Calculated properties

Q: What does WC give for orthorhombic ordered AlP0.25As0.75 (Amm2, No. 38)?
A: The lowest zone-centre optic mode frequency (negative when imaginary) is 70.56 cm-1.

Task: estimate the GW (G0W0 from r²SCAN) result for rhombohedral YGa3B4O12 (R32, No. 155) (at 16 GPa).
Answer: theoretical direct band gap 8.094 eV

Task: estimate the AM05 result for monoclinic CuCdGaS3 (Cc, No. 9) (P1 ordered phase, 71% dissimilar pairs).
Answer: electron effective mass 0.12 m₀

Task: estimate the DFT-HSE06 result for monoclinic MnCrF5 (C2/c, No. 15).
Answer: a 8.647 Å, b-axis length 6.331 Å, c 7.417 Å, mass density 3.658 g/cm3, average nearest-neighbor distance 1.921 Å and conventional unit cell angle β 115.5 °
When it is measured, a = 8.586, b = 6.291, c = 7.381 Å (structure determination, on the paper's own axes). When MnCrF5 (orthorhombic) is measured, the density is 3.73 g/cm³ (X-ray density).

Q: What does DFT-HSE06 give for monoclinic AuCuO (P21/m, No. 11) ((100) in-plane biaxial strain of +1%, no out-of-plane cell relaxation)?
A: The average nearest-neighbor distance is 1.940 Å, the minimum first-shell distance around O is 1.873 Å and the longest O bond length in the first coordination shell is 2.073 Å.

Q: What does OFR2 give for tetragonal Co3Al2 (P4/mmm, No. 123) (under biaxial strain of +0.5% in the (001) plane)?
A: The DOS within ~0.2 eV of EF is 0.620 states/eV per atom, the spin polarisation of the electronic states near the Fermi level is -20.64 % and the maximum local spin moment is 1.886 Bohr magnetons.

Task: estimate the r²SCAN+rVV10 result for MnPdPtO6 (P-31m) (remark: not the ground state).
Answer: theoretical Eg 1.12 eV

Q: What does DFT-r2SCAN give for triclinic AgCd2AlSe4 (P1, No. 1) (P1 ordered phase, 54% dissimilar pairs)?
A: The formation energy per atom is -0.68 eV/atom.

Task: estimate the GLLB-SC result for trigonal Hf2SnS2Se4 (P3m1, No. 156) (at 3 GPa).
Answer: electron effective mass 0.44 m₀

Q: What does HISS give for rhombohedral ScOF (R-3m, No. 166)?
A: The V/N is 10.7 Å3/atom.
In experiments on ScOF (P21/c), the volume is 11.46 Å³/atom (diffraction).

Task: estimate the PBEsol+DMFT result for trigonal Ta2TiSiC4 (P3m1, No. 156) (under biaxial strain of -1% in the (10-10) plane).
Answer: largest long-lived d-shell local moment in the paramagnetic state 0.113 Bohr magnetons, largest instantaneous d-electron local moment 1.479 Bohr magnetons and quasiparticle mass renormalisation 1.046

Q: What does DFT-PBEsol give for cubic YB6 (Pm-3m, No. 221) (under biaxial strain of -1% in the (110) plane)?
A: The V/N is 9.6 Å3/atom.

Q: What does PET-OMAD-S (machine-learned potential) give for rhombohedral MgAl10O16 (R3m, No. 160) (ε_[1-100] = +0.8%, uniaxial)?
A: The V/N is 9.4 Å3/atom.

Task: estimate the MS1 result for orthorhombic C4H6I2N2Zn (Cmcm, No. 63) (at 2 GPa) (remark: doubtful).
Answer: mh* (harmonic average over directions) 0.836 m₀

Q: What does DFT-r2SCAN give for trigonal GaAl3B2N6 (P3m1, No. 156) (at 10 GPa)?
A: The volumetric change is -3.850 %.

Task: estimate the DFT-PBEsol result for Ti2N2Se (P-3m1) (on the lattice of Ti2N2S).
Answer: B0 215 GPa

Q: What does mBJ give for orthorhombic HgWO4 (Cmcm, No. 63)?
A: The electron effective mass is 0.84 m₀.

Task: estimate the MACE-MPA-0 (machine-learned potential) result for rhombohedral ScCuSO (R3m, No. 160).
Answer: B0 90 GPa

Task: estimate the PET-OMat-S (machine-learned potential) result for tetragonal HfTiIr2Co2Ga2 (P-4m2, No. 115).
Answer: V/N 14.4 Å3/atom

Q: What does DFT-HSE06 give for monoclinic Zn4SiGe3O12 (Cm, No. 8) (under biaxial strain of +3% in the (010) plane)?
A: The theoretical direct band gap is 4.860 eV, the E_strained − E_unstrained is 2.914 meV/atom and the ⟨σ∥⟩ (tension positive) is 1.361 GPa.

Q: What does DFT-r2SCAN give for Ta2Fe3Ni4 (C2/m) (on the lattice of V2Fe3Ni4)?
A: The DOS within ~0.2 eV of EF is 0.696 states/eV per atom, the spin polarisation of the electronic states near the Fermi level is -39.45 % and the maximum local spin moment is 2.239 Bohr magnetons.

Task: estimate the DFT-PBEsol result for hexagonal TiO2 (P63/mmc, No. 194).
Answer: theoretical direct band gap 3.322 eV
Experiment gives TiO2 (anatase, I41/amd) a smallest direct gap of 3.5 eV.

Task: estimate the DFT (LDA) result for monoclinic C26H10F4S4 (P21/c, No. 14) (at 0.5 GPa).
Answer: theoretical Eg 1.89 eV

Q: What does DFT-PBEsol give for tetragonal Ba2ZrPbO6 (P4/mmm, No. 123)?
A: The elastic tensor component C33 is 272.4 GPa, the elastic tensor component C44 is 71.11 GPa, the Poisson's ratio (Voigt–Reuss–Hill average) is 0.257, the longitudinal sound speed in the polycrystalline material is 5.840 km s⁻¹, the transverse acoustic velocity vT in polycrystalline form is 3.338 km s⁻¹ and the θD from elastic constants is 446.8 K.